Simulation summary

We ran DFT-PBE on ZnSnN2 [R3m] (+2.25% biaxial strain in the (11-20) plane, other dimensions held) and found that its average distance from each atom to its closest neighbor is 2.088 angstrom, its shortest N–X distance (X in the first shell) is 2.056 angstrom and its largest N–ligand distance in the first coordination shell is 2.203 angstrom.
We ran PW91 on ordered Ge0.125Sn0.875 [P-43m] (remark: without LO-TO splitting) and found that its highest phonon wavenumber at q = 0 (without LO–TO splitting) is 192 cm-1.
When Au3Ag5 [Pm] is calculated with SevenNet-0 (machine-learned potential), the formation energy is -0.03 eV per atom.
When Pr2TiAlO6 [R-3] (-0.5% uniaxial strain along [0001]) is calculated with DFT-PBE, the highest spin moment of any atom is 2.126 Bohr magnetons.
We ran PET-OMAD-S+D3(BJ) (machine-learned potential) on AlGaIn2O6 [R3] (biaxially strained by -1.2% in the (0001) plane) and found that its atomic volume is 10.6 Å³ per atom.
We ran DFT-PBE on AgKO [F-43m] and found that its theoretical bandgap energy is 0.00 eV.
When Ce2NiSi3 [P-6m2] is calculated with PET-OMat-S (machine-learned potential), the atomic volume is 19.2 Å³ per atom.
We ran PBE+D3(BJ) on ordered AlSe0.75S0.25 [P3m1] (+0.5% uniaxial strain parallel to [11-20]) and found that its cell length a is 3.685 angstrom, its unit-cell parameter c is 16.15 angstrom, its volumetric mass density is 3.285 g/cm³, its average distance from each atom to its closest neighbor is 2.417 angstrom, its shortest Se–X distance (X in the first shell) is 2.439 angstrom and its largest Se–ligand distance in the first coordination shell is 2.443 angstrom.
We ran DFT-PBEsol on bixbyite indium oxide and found that its theoretical minimum vertical band gap is 1.039 eV. In the lab, it shows an optical gap of 3.7 eV (roughly, the onset of strong absorption, above a weak onset, at an unstated temperature).
We ran SevenNet-0 (machine-learned potential) on Cu3Mn [Cmmm] (-1.5% uniaxial strain parallel to [010]) (remark: not the ground state) and found that its atomic volume is 12.4 Å³ per atom.
When HfO6SnZn2 [R3] (biaxially strained by -0.8% in the (11-20) plane) is calculated with DFT-PBE, the m_e* is 0.29 m_e.
When BrI2PbRb [Pmmm] is calculated with DFT-PBEsol (remark: doubtful), the m_e* is 0.49 m_e.
We ran rSCAN on ordered Ge0.75Sn0.25 [P-4m2] (biaxially strained by +2% in the (100) plane) and found that its electronic DOS in a window of about ±0.2 eV centered on the Fermi energy is 0.043 states/eV per atom, its strain energy E_s is 8.579 meV/atom and its average of the two in-plane principal stresses (tension taken as positive) is 2.579 GPa.
When Ti3ReS8 [P-6m2] is calculated with WC, the theoretical bandgap energy is 0.00 eV.
We ran revTPSS on BiAlPAs [Pmm2] (at 1 GPa) (remark: doubtful) and found that its electronic DOS in a window of about ±0.2 eV centered on the Fermi energy is 0.179 states/eV per atom.
We ran PET-OMAD-S (machine-learned potential) on a sheet of MoS2 (+3% uniaxial strain along a shortest lattice vector) and found that its strain energy E_s is 8.857 meV/atom and its uniaxial stress (tension positive) is 3.302 N/m.
We ran LDA+U on cubic perovskite potassium nickel trifluoride [Pm-3m] (remark: not the ground state; without LO-TO splitting) and found that its highest phonon wavenumber at q = 0 (without LO–TO splitting) is 493 cm-1. When it is measured, the highest zone-centre phonon is 448 cm⁻¹ (at room temperature, by infrared reflectivity).
When L10 NiCu [P4/mmm] is calculated with DFT-PBEsol, the avg. Fermi velocity v_F is 2.942 10⁵ m/s.
We ran DFT-HSE06 on a freestanding sheet of As2Te3 (arsenic telluride) and found that its theoretical minimum vertical band gap is 1.234 eV.
When InAl3NAs3 [Cm] (+3% biaxial strain in the (001) plane) is calculated with DFT-PBEsol, the largest As–ligand distance in the first coordination shell is 2.685 angstrom and the strain component in the direction normal to (001) is -3.675 %.
When Co2Si2Y [I4/mmm] is calculated with DFT-PBEsol, the electronic DOS in a window of about ±0.2 eV centered on the Fermi energy is 0.560 states/eV per atom, the intraband plasma frequency ω_p (isotropic average) is 3.945 eV, the unscreened plasma energy in the basal plane is 3.433 eV, the Drude plasma energy ħω_p along the c axis is 4.808 eV, the direction-averaged ρλ is 13.86 10⁻¹⁶ Ω m² and the product of resistivity and electron mean free path in the ab plane is 16.19 10⁻¹⁶ Ω m².
When CoSc9W4 [P63/mmc] is calculated with DFT-PBE, the cell length a is 8.850 angstrom and the unit-cell parameter c is 8.439 angstrom.
We ran DFT (LDA) on CoIn3 [P42/mnm] and found that its electronic DOS in a window of about ±0.4 eV centered on the Fermi energy is 0.410 states/eV per atom.
When BaSi2 (barium disilicide) [P6/mmm] is calculated with DFT-PBEsol, the cell length a is 4.105 angstrom, the unit-cell parameter c is 5.003 angstrom, the volumetric mass density is 4.400 g/cm³ and the average distance from each atom to its closest neighbor is 2.729 angstrom. In the lab, it shows a = 4.39, c = 4.83 Å (diffraction). In the lab, BaSi2 (orthorhombic BaSi2 type, Pnma) shows a density of 3.68 g/cm³.